Computed values

formula, symmetry, case, experiment, method, remark, result
vacancy-ordered double perovskite Cs2SnCl6, Fm-3m, -0.5% biaxial strain in the (001) plane, -, DFT (LDA), doubtful, mh* (harmonic average over directions) 1.718 m_e
C, "R-3m, No. 166", at a pressure of 1 GPa, "C (Fd-3m) at ambient pressure: volume = 5.67 Å³/atom (323 K, diffraction)", optB88-vdW, -, cell volume per atom 8.8 Å3/atom
ordered In0.25Al0.75N, "P3m1, No. 156", -, -, PET-MAD-S 1.6 (machine-learned potential), -, cell volume per atom 11.6 Å3/atom
TaTiCo6, "P-6m2, No. 187", -, -, DFT-PBEsol, -, GH 123.8 GPa; Hill Young's modulus EH 319.8 GPa; elastic stiffness coefficient c11 421.3 GPa; elastic stiffness coefficient c12 187.9 GPa; elastic stiffness coefficient c13 151.2 GPa; elastic stiffness coefficient c33 486.6 GPa